{"formula": "TlYBeF6", "sg": "P21/m, No. 11", "xc": "DFT-r2SCAN", "average volume per atom [Å^3/atom]": 13.8}
{"formula": "V6AuSb", "sg": "Pm-3, No. 200", "xc": "DFT-r2SCAN", "average volume per atom [Å^3/atom]": 15.2}
{"formula": "Ca2Ni3Sn5", "sg": "Cmc21, No. 36", "xc": "DFT-r2SCAN", "average volume per atom [Å^3/atom]": 20.2}
{"formula": "CsThTe2Br", "sg": "P21/m, No. 11", "xc": "r2SCAN+rVV10", "average volume per atom [Å^3/atom]": 43.2}
{"formula": "MnRh2TeO8", "sg": "P2/m, No. 10", "xc": "r2SCAN+U", "average volume per atom [Å^3/atom]": 10.6}
{"formula": "Mn6CoRu5", "sg": "Immm, No. 71", "xc": "DFT-r2SCAN", "average volume per atom [Å^3/atom]": 13.2}
{"formula": "Mn2Pd3", "sg": "I4/mmm, No. 139", "xc": "DFT-r2SCAN", "average volume per atom [Å^3/atom]": 14.8}
{"formula": "Na2TlIn3I6", "sg": "C2/m, No. 12", "xc": "r2SCAN+rVV10", "average volume per atom [Å^3/atom]": 38.6}
{"formula": "Mg4NiGa", "sg": "I4/mcm, No. 140", "xc": "DFT-r2SCAN", "average volume per atom [Å^3/atom]": 18.7}
{"formula": "Hf3B4", "sg": "Immm, No. 71", "xc": "DFT-r2SCAN", "average volume per atom [Å^3/atom]": 11.6}
{"formula": "SrInGa2", "sg": "Pnma, No. 62", "xc": "DFT-r2SCAN", "average volume per atom [Å^3/atom]": 24.9}
{"formula": "TaCo4Rh", "sg": "F-43m", "xc": "DFT-r2SCAN", "average volume per atom [Å^3/atom]": 12.3}
{"formula": "Ba7H12Cl2", "sg": "P-6", "xc": "DFT-r2SCAN", "average volume per atom [Å^3/atom]": 19.8}
{"formula": "Ba3YMo2O9", "sg": "Cm, No. 8", "xc": "r2SCAN+U", "average volume per atom [Å^3/atom]": 14.5}
{"formula": "AgCuZnF6", "sg": "C2/c", "xc": "r2SCAN+U", "average volume per atom [Å^3/atom]": 12.7}
{"formula": "Na4CeNp3S8", "sg": "R-3m", "xc": "DFT-r2SCAN", "average volume per atom [Å^3/atom]": 24.3}
{"formula": "Rb2Mn2C12O12·2H2O", "sg": "P21/c, No. 14", "xc": "r2SCAN+rVV10", "average volume per atom [Å^3/atom]": 11.1}
{"formula": "TlAg2RuCl6", "sg": "R-3, No. 148", "xc": "r2SCAN+rVV10", "average volume per atom [Å^3/atom]": 25.8}
{"formula": "LaSc4Pd5", "sg": "P4/mmm, No. 123", "xc": "DFT-r2SCAN", "average volume per atom [Å^3/atom]": 19.0}
{"formula": "Y3WC3", "sg": "Cmcm, No. 63", "xc": "DFT-r2SCAN", "average volume per atom [Å^3/atom]": 17.3}
{"formula": "Ta2Ni3Al", "sg": "P63/mmc", "xc": "DFT-r2SCAN", "average volume per atom [Å^3/atom]": 13.2}
{"formula": "Ag5Cr2Cl12", "sg": "C2/m, No. 12", "xc": "r2SCAN+U", "average volume per atom [Å^3/atom]": 23.2}
{"formula": "BaAg2S2", "sg": "I4/mmm, No. 139", "xc": "DFT-r2SCAN", "average volume per atom [Å^3/atom]": 22.8, "experiment": "BaAg2S2 (P-3m1): volume = 23.97 Å³/atom (diffraction)"}
{"formula": "BaCeCl5", "sg": "C2/c, No. 15", "xc": "r2SCAN+U", "average volume per atom [Å^3/atom]": 27.4}
{"formula": "Zr8O2N", "sg": "P-3m1, No. 164", "xc": "DFT-r2SCAN", "average volume per atom [Å^3/atom]": 18.6}
{"formula": "ordered CsHg1.5Cd0.5F6", "sg": "R-3m, No. 166", "xc": "DFT-r2SCAN", "average volume per atom [Å^3/atom]": 20.8}
{"formula": "Ca3NiP2", "sg": "Pnma, No. 62", "xc": "DFT-r2SCAN", "average volume per atom [Å^3/atom]": 21.4}
{"formula": "Sc5Co4In", "sg": "P4/mmm, No. 123", "xc": "DFT-r2SCAN", "average volume per atom [Å^3/atom]": 17.0}
{"formula": "SrMoF6", "sg": "C2/m, No. 12", "xc": "r2SCAN+U", "average volume per atom [Å^3/atom]": 20.3}
{"formula": "Fe2IrPd2Pt2", "sg": "C2/m, No. 12", "xc": "DFT-r2SCAN", "average volume per atom [Å^3/atom]": 14.4}
{"formula": "Sc4Cu3Al", "sg": "P4/mmm, No. 123", "xc": "DFT-r2SCAN", "average volume per atom [Å^3/atom]": 17.7}
{"formula": "Zr8CuAg3", "sg": "P4/mmm, No. 123", "xc": "DFT-r2SCAN", "average volume per atom [Å^3/atom]": 20.8}